Relaxed structures from a DFT study of Re on As's site in As2Se3 (P21/c)

They can include metastable forms and reference structures, such as a clean host or a free molecule. Learned potentials proposed many of the starting structures, and made any amorphous part.

A periodic cell (As23ReSe36, charge -1, net moment 1 μB), relaxed in HSE06 with forces of up to 0.13 eV/Å left:
60
Lattice="0 9.9959 0 0.1042 0 12.0943 12.9675 0 0.0064" pbc="T T T"
As 3.829 6.688 0.247
As 8.207 6.75 0.245
As 12.492 6.755 0.263
Se 0.25 8.821 1.192
Se 4.501 8.764 1.197
Se 8.774 8.86 1.178
Se 6.174 2.089 1.434
Se 10.555 2.216 1.385
Se 1.795 2.131 1.532
Se 2.299 5.954 1.974
Se 6.705 5.954 1.974
Se 10.952 6.088 2.024
As 10.447 8.293 2.833
As 1.744 8.088 2.93
As 6.045 8.059 2.903
As 9.195 3.313 3.089
As 0.266 3.051 3.223
As 4.77 3.061 3.173
Se 4.161 0.943 4.112
Se 12.516 0.896 4.126
Se 8.842 1.097 4.108
Se 4.666 7.02 4.612
Se 0.281 7.207 4.652
Se 9.134 7.612 4.721
Se 6.4 3.749 4.836
Se 1.894 3.749 4.858
Se 10.615 3.743 4.936
As 7.109 1.671 5.742
Re 10.779 1.367 5.755
As 2.602 1.706 5.827
As 6.059 8.175 6.253
As 1.77 8.256 6.293
As 10.317 9.074 6.344
Se 11.063 6.737 7.11
Se 2.396 6.142 7.218
Se 12.463 2.365 7.328
Se 8.684 2.645 7.332
Se 6.748 6.133 7.26
Se 4.037 2.825 7.447
Se 4.559 8.942 7.99
Se 8.59 9.156 8.066
Se 0.465 9.043 8.151
As 3.943 6.823 8.928
As 8.316 6.937 8.911
As 12.577 6.914 8.911
As 7.13 1.808 9.161
As 2.687 1.887 9.234
As 11.335 1.648 9.275
Se 10.769 3.877 10.017
Se 6.497 3.964 10.064
Se 2.151 4.008 10.205
Se 2.571 7.825 10.672
Se 6.862 7.795 10.684
Se 11.237 7.896 10.698
Se 4.322 1.14 10.847
Se 12.996 1.144 10.969
Se 8.542 1.183 10.968
As 4.972 3.213 11.809
As 9.263 3.305 11.811
As 0.584 3.246 11.904

A periodic cell (As23ReSe36, charge -2), relaxed in HSE06:
60
Lattice="0 9.9959 0 0.1042 0 12.0943 12.9675 0 0.0064" pbc="T T T"
As 3.804 6.685 0.275
As 8.19 6.749 0.263
As 12.45 6.762 0.284
Se 0.227 8.829 1.201
Se 4.478 8.759 1.224
Se 8.694 8.874 1.2
Se 6.203 2.094 1.409
Se 10.611 2.241 1.35
Se 1.847 2.162 1.512
Se 2.263 5.976 2.005
Se 6.681 5.953 1.994
Se 10.915 6.14 2.064
As 10.405 8.362 2.836
As 6.02 8.052 2.931
As 9.236 3.324 3.046
As 1.68 8.108 2.971
As 4.77 3.062 3.137
As 0.316 3.094 3.215
Se 12.518 0.97 4.039
Se 4.158 0.938 4.055
Se 8.921 1.125 4.09
Se 4.642 7.014 4.641
Se 0.209 7.223 4.692
Se 6.395 3.716 4.81
Se 9.167 7.698 4.769
Se 1.968 3.771 4.851
Se 10.629 3.82 4.897
As 7.126 1.623 5.666
Re 10.792 1.459 5.81
As 2.611 1.694 5.786
As 6.059 8.159 6.275
As 1.7 8.277 6.33
As 10.364 9.168 6.353
Se 8.807 2.572 7.169
Se 2.356 6.155 7.234
Se 11.048 6.53 7.216
Se 12.595 2.216 7.277
Se 6.749 6.113 7.269
Se 4.076 2.773 7.419
Se 4.552 8.932 8.007
Se 8.572 9.141 8.056
Se 0.392 9.009 8.191
As 3.917 6.813 8.936
As 12.55 6.815 8.945
As 8.336 6.926 8.909
As 7.245 1.775 9.093
As 11.394 1.695 9.245
As 2.733 1.851 9.216
Se 6.573 3.929 10.01
Se 10.81 3.931 9.972
Se 2.204 3.989 10.162
Se 2.557 7.82 10.688
Se 6.846 7.76 10.693
Se 11.2 7.873 10.715
Se 4.383 1.123 10.822
Se 8.626 1.187 10.928
Se 13.027 1.168 10.975
As 5.032 3.205 11.757
As 9.314 3.323 11.768
As 0.642 3.269 11.887

A periodic cell (As23ReSe36, charge +4), relaxed in HSE06:
60
Lattice="0 9.9959 0 0.1042 0 12.0943 12.9675 0 0.0064" pbc="T T T"
As 4.982 3.255 0.013
As 3.733 6.749 0.136
As 12.477 6.815 0.133
As 8.117 6.845 0.15
Se 0.083 8.835 1.226
Se 4.372 8.756 1.232
Se 8.761 8.845 1.255
Se 10.467 2.176 1.397
Se 1.89 2.029 1.483
Se 6.436 2.093 1.628
Se 2.2 5.928 1.831
Se 6.592 5.917 1.81
Se 10.864 5.935 1.764
As 1.652 8.01 2.869
As 5.953 7.967 2.88
As 10.346 8.003 2.853
As 9.02 3.123 3.013
As 0.566 3.117 3.158
As 4.945 3.036 3.353
Se 12.303 1.208 4.117
Se 4.357 0.871 4.202
Se 9.064 1.082 4.343
Se 10.901 4.478 4.614
Se 4.621 6.924 4.609
Se 0.269 6.981 4.576
Se 8.958 6.995 4.601
Se 2.071 3.652 4.929
Se 6.556 3.708 5.012
Re 10.882 2.463 5.597
As 2.756 1.553 5.868
As 7.208 1.614 5.937
As 1.681 8.124 6.194
As 6.021 8.116 6.205
As 10.398 8.163 6.205
Se 8.981 2.681 7.178
Se 2.323 6.112 7.279
Se 6.687 6.127 7.322
Se 10.966 6.121 7.289
Se 12.285 2.863 7.358
Se 4.096 2.801 7.486
Se 0.149 9.017 7.851
Se 4.47 9.007 7.864
Se 8.878 9.03 7.886
As 3.874 6.939 8.928
As 12.602 6.95 8.92
As 8.237 6.978 8.947
As 2.933 1.781 9.312
As 11.068 1.86 9.471
As 6.842 2.007 9.451
Se 10.736 4.112 10.22
Se 2.351 3.866 10.308
Se 6.449 4.2 10.348
Se 2.48 7.977 10.625
Se 6.83 8.014 10.63
Se 11.177 7.961 10.599
Se 4.907 1.16 10.768
Se 12.845 1.172 10.887
Se 8.558 1.271 11.008
As 0.654 3.205 11.91
As 9.158 3.435 11.902

A periodic cell (As23ReSe36, charge +2), relaxed in HSE06:
60
Lattice="0 9.9959 0 0.1042 0 12.0943 12.9675 0 0.0064" pbc="T T T"
As 3.758 6.758 0.168
As 8.147 6.843 0.177
As 12.478 6.821 0.157
Se 4.42 8.787 1.215
Se 0.122 8.861 1.209
Se 8.772 8.881 1.226
Se 10.539 2.163 1.368
Se 1.954 2.082 1.46
Se 6.28 2.113 1.548
Se 10.878 5.997 1.795
Se 2.233 5.959 1.869
Se 6.625 5.952 1.855
As 10.371 8.095 2.844
As 5.984 8.023 2.88
As 1.667 8.058 2.876
As 9.123 3.111 3.019
As 0.556 3.083 3.194
As 4.877 3.09 3.301
Se 12.39 1.174 4.097
Se 4.274 0.933 4.156
Se 9.02 1.052 4.331
Se 10.734 4.386 4.591
Se 0.283 7.028 4.582
Se 4.643 6.981 4.609
Se 8.953 7.177 4.601
Se 6.551 3.697 4.947
Se 2.076 3.751 4.913
Re 10.732 2.37 5.593
As 7.136 1.607 5.903
As 2.734 1.669 5.864
As 1.681 8.18 6.207
As 6.032 8.166 6.221
As 10.405 8.237 6.257
Se 8.915 2.561 7.244
Se 12.351 2.373 7.299
Se 2.352 6.151 7.259
Se 6.697 6.154 7.3
Se 10.964 6.152 7.267
Se 4.143 2.87 7.464
Se 0.165 8.971 7.92
Se 4.49 9.032 7.897
Se 8.858 9.04 7.947
As 3.893 6.947 8.928
As 12.582 6.879 8.931
As 8.252 6.955 8.952
As 2.88 1.889 9.249
As 11.183 1.857 9.394
As 6.794 1.922 9.469
Se 2.32 3.98 10.245
Se 10.717 4.061 10.185
Se 6.458 4.16 10.275
Se 2.503 7.964 10.64
Se 6.842 7.985 10.642
Se 11.198 7.957 10.611
Se 4.706 1.221 10.807
Se 12.968 1.216 10.879
Se 8.456 1.242 11.031
As 0.693 3.251 11.897
As 9.158 3.377 11.891
As 5.001 3.321 12.041

A periodic cell (As23ReSe36, charge +1, net moment 1 μB), relaxed in HSE06 with forces of up to 0.18 eV/Å left:
60
Lattice="0 9.9959 0 0.1042 0 12.0943 12.9675 0 0.0064" pbc="T T T"
As 3.847 6.706 0.208
As 8.229 6.799 0.212
As 12.53 6.768 0.236
Se 0.279 8.825 1.191
Se 4.495 8.783 1.173
Se 8.841 8.888 1.172
Se 10.483 2.217 1.404
Se 1.865 2.131 1.472
Se 6.165 2.135 1.456
Se 2.33 5.938 1.938
Se 6.721 5.997 1.93
Se 10.974 6.062 1.972
As 10.483 8.248 2.811
As 1.797 8.059 2.905
As 6.049 8.092 2.872
As 9.17 3.313 3.11
As 0.36 2.96 3.174
As 4.794 3.112 3.202
Se 12.614 0.773 4.138
Se 4.205 0.975 4.119
Se 8.848 1.141 4.244
Se 4.692 7.04 4.591
Se 0.332 7.156 4.616
Se 9.121 7.512 4.671
Se 1.84 3.691 4.906
Se 10.749 3.655 4.892
Se 6.43 3.798 4.868
Re 10.942 1.35 5.627
As 2.701 1.684 5.868
As 7.035 1.742 5.853
As 6.05 8.221 6.231
As 1.812 8.216 6.255
As 10.367 8.777 6.329
Se 11.115 6.606 7.103
Se 2.427 6.122 7.21
Se 6.789 6.192 7.232
Se 12.199 2.465 7.356
Se 8.517 2.731 7.495
Se 4.085 2.871 7.466
Se 4.547 8.975 7.966
Se 8.741 9.178 8.049
Se 0.462 9.036 8.083
As 3.967 6.851 8.916
As 12.64 6.934 8.924
As 8.337 6.961 8.904
As 2.701 1.924 9.233
As 6.964 1.876 9.243
As 11.198 1.61 9.396
Se 10.713 3.862 10.08
Se 6.401 4.034 10.129
Se 2.12 4.04 10.195
Se 2.577 7.848 10.645
Se 6.905 7.882 10.642
Se 11.27 7.917 10.672
Se 12.982 1.13 10.938
Se 4.273 1.183 10.899
Se 8.427 1.199 11.008
As 9.169 3.312 11.846
As 0.569 3.243 11.875
As 4.899 3.268 11.879

A periodic cell (As23ReSe36, charge +3, net moment 1 μB), relaxed in DD-RSH-CAM:
60
Lattice="0 9.9959 0 0.1042 0 12.0943 12.9675 0 0.0064" pbc="T T T"
As 3.739 6.76 0.147
As 12.468 6.818 0.138
As 8.123 6.849 0.154
Se 0.087 8.84 1.224
Se 4.389 8.77 1.231
Se 8.762 8.854 1.25
Se 10.483 2.153 1.367
Se 1.918 2.058 1.485
Se 6.369 2.103 1.601
Se 6.6 5.94 1.821
Se 2.206 5.95 1.844
Se 10.857 5.955 1.769
As 1.648 8.032 2.879
As 5.96 7.99 2.886
As 10.345 8.024 2.857
As 9.056 3.115 2.979
As 0.548 3.097 3.181
As 4.925 3.061 3.339
Se 4.336 0.908 4.213
Se 12.386 1.179 4.159
Se 9.047 1.077 4.321
Se 10.857 4.418 4.596
Se 0.27 6.996 4.584
Se 4.627 6.95 4.615
Se 8.954 7.027 4.603
Se 2.079 3.714 4.909
Se 6.563 3.732 4.984
Re 10.803 2.416 5.587
As 2.742 1.631 5.875
As 7.214 1.654 5.93
As 6.02 8.141 6.215
As 1.67 8.151 6.203
As 10.387 8.175 6.226
Se 8.981 2.65 7.243
Se 12.373 2.545 7.348
Se 2.328 6.133 7.27
Se 6.684 6.143 7.316
Se 10.957 6.123 7.28
Se 4.114 2.86 7.48
Se 0.135 8.992 7.878
Se 4.474 9.028 7.877
Se 8.863 9.04 7.902
As 12.581 6.912 8.922
As 3.874 6.952 8.925
As 8.241 6.977 8.945
As 2.902 1.853 9.284
As 11.157 1.869 9.401
As 6.793 1.956 9.471
Se 10.728 4.08 10.199
Se 2.346 3.939 10.291
Se 6.449 4.182 10.312
Se 2.483 7.975 10.63
Se 6.834 8.014 10.629
Se 11.18 7.963 10.602
Se 4.791 1.199 10.802
Se 12.934 1.201 10.868
Se 8.47 1.244 11.031
As 0.679 3.229 11.907
As 9.144 3.393 11.868
As 5.052 3.295 12.086

A periodic cell (As23ReSe36, charge +2, net moment 2 μB), relaxed in DD-RSH-CAM with forces of up to 0.10 eV/Å left:
60
Lattice="0 9.9959 0 0.1042 0 12.0943 12.9675 0 0.0064" pbc="T T T"
As 4.93 3.316 0.013
As 12.397 6.827 0.133
As 3.682 6.798 0.17
As 8.079 6.815 0.176
Se 4.358 8.804 1.242
Se 12.969 8.849 1.24
Se 10.595 2.178 1.288
Se 8.687 8.84 1.251
Se 2.03 2.096 1.476
Se 6.316 2.085 1.576
Se 6.532 5.933 1.842
Se 10.819 5.963 1.782
Se 2.155 5.969 1.862
As 9.238 3.224 2.946
As 5.912 7.994 2.896
As 10.264 8.019 2.876
As 1.578 8.059 2.879
As 0.576 2.957 3.224
As 5.002 3.07 3.373
Se 4.313 0.939 4.23
Se 9.169 1.093 4.155
Se 12.639 0.972 4.263
Se 10.966 4.128 4.494
Se 0.219 7.034 4.6
Se 4.559 6.97 4.622
Se 8.89 6.99 4.602
Se 2.084 3.772 4.887
Se 6.706 3.66 4.984
Re 10.996 2.166 5.678
As 7.37 1.531 5.792
As 2.75 1.717 5.9
As 5.972 8.137 6.222
As 1.597 8.22 6.214
As 10.275 8.155 6.239
Se 9.109 2.365 7.243
Se 6.558 6.116 7.323
Se 10.931 6.117 7.263
Se 2.265 6.201 7.278
Se 12.57 2.787 7.443
Se 4.141 2.953 7.478
Se 8.757 8.964 7.944
Se 13.015 9.02 7.902
Se 4.441 9.065 7.883
As 8.155 6.883 8.949
As 12.493 6.926 8.928
As 3.819 6.998 8.936
As 11.359 1.877 9.339
As 2.881 1.971 9.256
As 6.763 1.955 9.475
Se 10.761 4.045 10.163
Se 2.361 4.038 10.308
Se 6.456 4.181 10.33
Se 2.438 8.021 10.649
Se 6.784 7.957 10.642
Se 11.1 7.978 10.615
Se 4.732 1.245 10.8
Se 0.094 1.242 10.906
Se 8.461 1.213 10.98
As 9.198 3.336 11.836
As 0.734 3.28 11.946

A periodic cell (As23ReSe36, charge +1, net moment 3 μB), relaxed in DD-RSH-CAM:
60
Lattice="0 9.9959 0 0.1042 0 12.0943 12.9675 0 0.0064" pbc="T T T"
As 3.807 6.738 0.187
As 8.179 6.801 0.196
As 12.489 6.78 0.193
Se 0.172 8.831 1.202
Se 4.459 8.79 1.197
Se 8.793 8.858 1.215
Se 10.562 2.174 1.4
Se 1.883 2.084 1.5
Se 6.235 2.074 1.456
Se 2.285 5.964 1.905
Se 6.659 5.975 1.897
Se 10.933 6.021 1.894
As 1.709 8.07 2.892
As 6.014 8.061 2.881
As 10.396 8.142 2.862
As 9.151 3.175 3.06
As 0.453 3.089 3.187
As 4.85 3.076 3.187
Se 4.265 0.957 4.142
Se 12.537 1.052 4.188
Se 8.915 1.054 4.288
Se 4.658 7.029 4.605
Se 0.303 7.079 4.603
Se 9.015 7.205 4.625
Se 6.482 3.786 4.844
Se 10.646 4.022 4.757
Se 2.021 3.772 4.868
As 2.722 1.723 5.849
As 7.102 1.733 5.842
Re 10.883 1.892 5.781
As 1.716 8.205 6.238
As 6.037 8.202 6.23
As 10.418 8.298 6.281
Se 2.363 6.145 7.243
Se 11.061 6.207 7.234
Se 6.719 6.167 7.257
Se 12.52 2.645 7.427
Se 8.651 2.778 7.408
Se 4.129 2.882 7.458
Se 4.515 8.999 7.934
Se 0.24 9.011 7.979
Se 8.863 9.025 7.982
As 3.918 6.895 8.919
As 8.264 6.911 8.941
As 12.618 6.9 8.943
As 7.111 1.843 9.234
As 2.803 1.895 9.229
As 11.286 1.807 9.332
Se 6.543 4.007 10.121
Se 10.74 3.992 10.148
Se 2.223 4 10.218
Se 2.542 7.911 10.641
Se 6.871 7.92 10.649
Se 11.218 7.925 10.641
Se 4.442 1.163 10.845
Se 12.977 1.174 10.921
Se 8.577 1.179 10.981
As 0.652 3.244 11.896
As 5.017 3.239 11.864
As 9.213 3.308 11.878

A periodic cell (As23ReSe36), relaxed in DD-RSH-CAM:
60
Lattice="0 9.9959 0 0.1042 0 12.0943 12.9675 0 0.0064" pbc="T T T"
As 3.857 6.704 0.208
As 8.218 6.783 0.203
As 12.517 6.751 0.234
Se 0.281 8.808 1.18
Se 4.506 8.78 1.175
Se 8.819 8.873 1.168
Se 10.501 2.178 1.414
Se 1.842 2.095 1.498
Se 6.153 2.114 1.459
Se 2.337 5.939 1.93
Se 6.711 5.982 1.922
Se 10.966 6.059 1.975
As 10.473 8.25 2.809
As 1.788 8.06 2.905
As 6.058 8.078 2.873
As 9.206 3.311 3.135
As 0.329 3.019 3.171
As 4.779 3.096 3.205
Se 12.63 0.79 4.128
Se 4.188 0.973 4.148
Se 8.832 1.125 4.234
Se 4.691 7.031 4.588
Se 0.328 7.167 4.625
Se 9.149 7.547 4.691
Se 1.849 3.716 4.886
Se 10.738 3.664 4.924
Se 6.421 3.791 4.859
Re 10.937 1.272 5.613
As 2.653 1.703 5.87
As 7.058 1.753 5.868
As 6.058 8.218 6.223
As 1.817 8.228 6.256
As 10.397 8.925 6.315
Se 11.097 6.686 7.087
Se 2.439 6.132 7.205
Se 6.784 6.183 7.222
Se 12.227 2.413 7.34
Se 8.506 2.781 7.513
Se 4.064 2.875 7.459
Se 4.552 8.976 7.958
Se 8.702 9.187 8.026
Se 0.507 9.036 8.112
As 3.976 6.852 8.914
As 12.624 6.933 8.906
As 8.33 6.979 8.886
As 2.68 1.927 9.228
As 6.965 1.897 9.241
As 11.253 1.578 9.37
Se 10.737 3.825 10.078
Se 6.386 4.042 10.15
Se 2.116 4.04 10.196
Se 2.585 7.847 10.645
Se 6.9 7.88 10.643
Se 11.264 7.913 10.669
Se 13.02 1.115 10.948
Se 4.25 1.171 10.894
Se 8.421 1.199 11.004
As 0.586 3.223 11.899
As 4.879 3.248 11.886
As 9.204 3.29 11.86

A periodic cell (As23ReSe36, charge -1, net moment 1 μB), relaxed in DD-RSH-CAM with forces of up to 0.14 eV/Å left:
60
Lattice="0 9.9959 0 0.1042 0 12.0943 12.9675 0 0.0064" pbc="T T T"
As 3.829 6.69 0.248
As 8.208 6.753 0.245
As 12.493 6.757 0.265
Se 0.249 8.823 1.194
Se 4.501 8.766 1.198
Se 8.774 8.862 1.179
Se 6.172 2.088 1.432
Se 10.554 2.213 1.384
Se 1.792 2.13 1.534
Se 2.3 5.957 1.975
Se 6.708 5.956 1.973
Se 10.952 6.091 2.024
As 10.447 8.296 2.832
As 1.743 8.091 2.931
As 6.044 8.06 2.902
As 9.196 3.311 3.089
As 0.262 3.048 3.226
As 4.772 3.061 3.173
Se 4.16 0.944 4.112
Se 12.522 0.896 4.126
Se 8.839 1.095 4.103
Se 4.668 7.019 4.612
Se 0.282 7.207 4.653
Se 9.133 7.614 4.72
Se 6.403 3.75 4.834
Se 1.893 3.749 4.856
Se 10.614 3.736 4.936
As 7.113 1.673 5.741
Re 10.779 1.364 5.754
As 2.603 1.708 5.826
As 6.058 8.173 6.253
As 1.771 8.254 6.294
As 10.311 9.063 6.346
Se 11.061 6.74 7.108
Se 2.396 6.14 7.219
Se 12.466 2.363 7.326
Se 8.68 2.648 7.338
Se 6.75 6.135 7.261
Se 4.035 2.827 7.447
Se 4.559 8.939 7.991
Se 8.592 9.157 8.065
Se 0.465 9.043 8.15
As 3.942 6.822 8.93
As 8.318 6.937 8.911
As 12.575 6.917 8.911
As 7.127 1.809 9.162
As 2.687 1.886 9.233
As 11.341 1.65 9.272
Se 10.77 3.874 10.018
Se 6.493 3.963 10.064
Se 2.15 4.006 10.205
Se 2.572 7.826 10.672
Se 6.865 7.798 10.682
Se 11.239 7.899 10.7
Se 4.321 1.139 10.847
Se 12.999 1.144 10.967
Se 8.541 1.182 10.967
As 4.969 3.211 11.809
As 9.263 3.302 11.81
As 0.584 3.244 11.904

A periodic cell (As23ReSe36, charge -2), relaxed in DD-RSH-CAM with forces of up to 0.13 eV/Å left:
60
Lattice="0 9.9959 0 0.1042 0 12.0943 12.9675 0 0.0064" pbc="T T T"
As 3.804 6.688 0.276
As 8.193 6.752 0.263
As 12.452 6.765 0.286
Se 0.225 8.832 1.204
Se 4.478 8.76 1.225
Se 8.693 8.876 1.201
Se 6.201 2.092 1.408
Se 10.61 2.238 1.35
Se 1.842 2.161 1.514
Se 2.264 5.98 2.006
Se 6.684 5.956 1.992
Se 10.916 6.144 2.065
As 10.404 8.366 2.836
As 6.019 8.053 2.931
As 9.238 3.321 3.049
As 1.679 8.111 2.972
As 4.772 3.062 3.137
As 0.31 3.09 3.217
Se 12.524 0.967 4.04
Se 4.159 0.94 4.056
Se 8.919 1.123 4.087
Se 4.646 7.013 4.641
Se 0.21 7.224 4.693
Se 6.399 3.718 4.809
Se 1.967 3.771 4.848
Se 9.164 7.697 4.767
Se 10.625 3.811 4.903
As 7.134 1.626 5.666
Re 10.791 1.451 5.804
As 2.609 1.695 5.784
As 6.059 8.157 6.276
As 1.701 8.275 6.332
As 10.353 9.159 6.352
Se 8.806 2.574 7.176
Se 2.357 6.153 7.235
Se 11.043 6.543 7.214
Se 12.592 2.21 7.277
Se 6.752 6.113 7.27
Se 4.073 2.777 7.417
Se 4.553 8.93 8.008
Se 8.577 9.141 8.055
Se 0.391 9.008 8.191
As 3.916 6.812 8.936
As 12.548 6.819 8.946
As 8.338 6.924 8.91
As 7.245 1.776 9.091
As 11.399 1.696 9.245
As 2.734 1.851 9.214
Se 6.571 3.929 10.008
Se 10.811 3.929 9.974
Se 2.204 3.987 10.163
Se 2.558 7.821 10.688
Se 6.85 7.762 10.692
Se 11.203 7.876 10.717
Se 4.383 1.122 10.819
Se 8.624 1.188 10.927
Se 13.029 1.169 10.972
As 5.032 3.202 11.755
As 9.314 3.321 11.768
As 0.641 3.268 11.886

A periodic cell (As23ReSe36, charge +4), relaxed in DD-RSH-CAM:
60
Lattice="0 9.9959 0 0.1042 0 12.0943 12.9675 0 0.0064" pbc="T T T"
As 4.977 3.253 0.008
As 3.733 6.749 0.137
As 12.478 6.818 0.133
As 8.117 6.848 0.152
Se 0.08 8.837 1.229
Se 4.37 8.757 1.233
Se 8.761 8.848 1.259
Se 10.468 2.176 1.399
Se 1.889 2.03 1.484
Se 6.43 2.092 1.623
Se 2.197 5.93 1.83
Se 6.593 5.92 1.811
Se 10.864 5.939 1.765
As 1.65 8.011 2.869
As 5.951 7.968 2.881
As 10.345 8.005 2.854
As 9.022 3.126 3.017
As 0.564 3.117 3.158
As 4.945 3.034 3.353
Se 12.302 1.212 4.114
Se 4.354 0.869 4.199
Se 9.067 1.084 4.345
Se 10.902 4.477 4.616
Se 4.622 6.923 4.609
Se 0.27 6.98 4.577
Se 8.961 6.992 4.602
Se 2.07 3.653 4.928
Se 6.554 3.706 5.012
Re 10.882 2.465 5.595
As 2.755 1.553 5.864
As 7.212 1.614 5.941
As 1.682 8.122 6.195
As 6.02 8.114 6.205
As 10.399 8.161 6.206
Se 8.982 2.683 7.179
Se 2.322 6.111 7.281
Se 6.685 6.126 7.324
Se 10.966 6.12 7.291
Se 12.286 2.852 7.356
Se 4.095 2.8 7.482
Se 0.149 9.013 7.851
Se 4.47 9.006 7.863
Se 8.879 9.027 7.886
As 3.873 6.938 8.929
As 12.602 6.947 8.923
As 8.236 6.977 8.948
As 2.932 1.782 9.309
As 6.847 2.01 9.448
As 11.071 1.866 9.465
Se 10.735 4.114 10.221
Se 2.351 3.866 10.307
Se 6.45 4.201 10.347
Se 2.483 7.978 10.626
Se 6.832 8.016 10.631
Se 11.177 7.962 10.599
Se 4.907 1.159 10.763
Se 12.848 1.172 10.882
Se 8.559 1.27 11.007
As 0.654 3.204 11.908
As 9.159 3.432 11.903

A periodic cell (As23ReSe36, charge +2), relaxed in DD-RSH-CAM with forces of up to 0.12 eV/Å left:
60
Lattice="0 9.9959 0 0.1042 0 12.0943 12.9675 0 0.0064" pbc="T T T"
As 3.758 6.76 0.169
As 8.148 6.847 0.179
As 12.478 6.825 0.159
Se 4.419 8.788 1.217
Se 0.119 8.864 1.213
Se 8.771 8.884 1.229
Se 10.537 2.162 1.368
Se 1.951 2.083 1.46
Se 6.279 2.111 1.545
Se 10.878 6 1.796
Se 2.232 5.961 1.868
Se 6.626 5.954 1.855
As 10.369 8.096 2.845
As 5.982 8.023 2.882
As 1.665 8.059 2.877
As 9.121 3.112 3.017
As 0.556 3.087 3.194
As 4.879 3.089 3.299
Se 12.391 1.181 4.099
Se 4.272 0.935 4.156
Se 9.022 1.056 4.334
Se 10.738 4.385 4.592
Se 0.284 7.026 4.582
Se 4.645 6.978 4.61
Se 8.955 7.168 4.602
Se 6.55 3.697 4.946
Se 2.079 3.753 4.91
Re 10.733 2.373 5.595
As 7.141 1.609 5.906
As 2.732 1.672 5.862
As 1.681 8.177 6.208
As 6.033 8.163 6.221
As 10.405 8.232 6.257
Se 8.912 2.566 7.248
Se 12.351 2.369 7.301
Se 2.351 6.149 7.261
Se 10.963 6.149 7.269
Se 6.696 6.152 7.303
Se 4.142 2.87 7.463
Se 0.164 8.968 7.92
Se 4.49 9.03 7.897
Se 8.858 9.038 7.946
As 3.892 6.946 8.929
As 12.581 6.878 8.932
As 8.251 6.954 8.954
As 2.88 1.887 9.248
As 11.183 1.855 9.39
As 6.8 1.923 9.464
Se 2.32 3.978 10.245
Se 10.718 4.059 10.182
Se 6.46 4.158 10.272
Se 2.504 7.965 10.64
Se 6.844 7.988 10.644
Se 11.2 7.958 10.611
Se 4.705 1.219 10.804
Se 12.967 1.213 10.878
Se 8.459 1.241 11.029
As 0.69 3.249 11.894
As 9.158 3.376 11.887
As 5 3.318 12.036

A periodic cell (As23ReSe36, net moment 2 μB), relaxed in DD-RSH-CAM:
60
Lattice="0 9.9959 0 0.1042 0 12.0943 12.9675 0 0.0064" pbc="T T T"
As 3.838 6.707 0.23
As 12.509 6.745 0.247
As 8.242 6.782 0.238
Se 0.245 8.817 1.181
Se 4.498 8.784 1.186
Se 8.836 8.887 1.169
Se 6.182 2.122 1.444
Se 10.515 2.22 1.398
Se 1.814 2.109 1.524
Se 2.319 5.961 1.96
Se 6.734 5.994 1.96
Se 10.963 6.074 2.004
As 10.489 8.279 2.817
As 1.751 8.088 2.913
As 6.056 8.098 2.881
As 9.152 3.294 3.103
As 0.306 3.009 3.233
As 4.785 3.095 3.183
Se 12.559 0.875 4.147
Se 4.191 0.969 4.115
Se 8.796 1.083 4.132
Se 4.698 7.052 4.604
Se 0.301 7.173 4.628
Se 9.111 7.554 4.676
Se 1.903 3.74 4.88
Se 10.633 3.732 4.916
Se 6.413 3.772 4.854
Re 10.782 1.412 5.741
As 2.658 1.71 5.846
As 7.069 1.687 5.774
As 1.768 8.243 6.27
As 6.064 8.211 6.25
As 10.319 8.842 6.346
Se 11.071 6.619 7.109
Se 2.412 6.144 7.212
Se 6.789 6.173 7.246
Se 12.416 2.374 7.341
Se 8.628 2.653 7.382
Se 4.068 2.859 7.463
Se 4.558 8.963 7.981
Se 0.412 9.027 8.102
Se 8.71 9.152 8.088
As 3.95 6.843 8.922
As 8.344 6.926 8.922
As 12.599 6.903 8.913
As 7.063 1.83 9.2
As 2.712 1.903 9.236
As 11.276 1.695 9.321
Se 10.743 3.919 10.063
Se 6.465 3.995 10.074
Se 2.144 4.013 10.213
Se 2.571 7.842 10.658
Se 6.908 7.839 10.665
Se 11.251 7.893 10.683
Se 4.326 1.163 10.869
Se 12.971 1.149 10.951
Se 8.499 1.204 10.99
As 4.955 3.244 11.835
As 9.216 3.325 11.835
As 0.585 3.239 11.906

A periodic cell (As23ReSe36, charge +1, net moment 1 μB), relaxed in DD-RSH-CAM with forces of up to 0.14 eV/Å left:
60
Lattice="0 9.9959 0 0.1042 0 12.0943 12.9675 0 0.0064" pbc="T T T"
As 3.85 6.705 0.207
As 8.233 6.803 0.212
As 12.531 6.769 0.233
Se 0.279 8.828 1.19
Se 4.496 8.783 1.175
Se 8.843 8.893 1.175
Se 10.478 2.209 1.406
Se 1.857 2.116 1.473
Se 6.162 2.126 1.459
Se 2.335 5.941 1.938
Se 6.725 6.006 1.93
Se 10.977 6.062 1.968
As 10.486 8.246 2.811
As 1.795 8.06 2.905
As 6.05 8.097 2.875
As 9.168 3.32 3.11
As 0.363 2.973 3.172
As 4.792 3.114 3.201
Se 4.203 0.982 4.128
Se 12.646 0.788 4.152
Se 8.847 1.148 4.248
Se 4.696 7.037 4.592
Se 0.334 7.15 4.618
Se 9.128 7.494 4.671
Se 1.836 3.698 4.909
Se 10.763 3.674 4.881
Se 6.426 3.798 4.868
Re 10.941 1.357 5.621
As 2.685 1.684 5.869
As 7.036 1.747 5.861
As 6.052 8.223 6.231
As 1.816 8.214 6.251
As 10.381 8.746 6.333
Se 11.11 6.573 7.113
Se 2.427 6.122 7.212
Se 6.795 6.191 7.227
Se 12.209 2.473 7.343
Se 8.502 2.757 7.505
Se 4.078 2.875 7.458
Se 4.543 8.973 7.963
Se 8.752 9.162 8.048
Se 0.464 9.035 8.078
As 3.968 6.848 8.917
As 12.646 6.934 8.924
As 8.328 6.955 8.911
As 2.697 1.922 9.226
As 6.956 1.878 9.244
As 11.199 1.617 9.384
Se 10.706 3.863 10.085
Se 6.393 4.037 10.131
Se 2.112 4.034 10.189
Se 2.58 7.85 10.644
Se 6.908 7.89 10.648
Se 11.271 7.922 10.667
Se 12.98 1.127 10.93
Se 4.265 1.178 10.898
Se 8.421 1.196 11.005
As 0.568 3.236 11.875
As 4.893 3.262 11.881
As 9.161 3.31 11.852
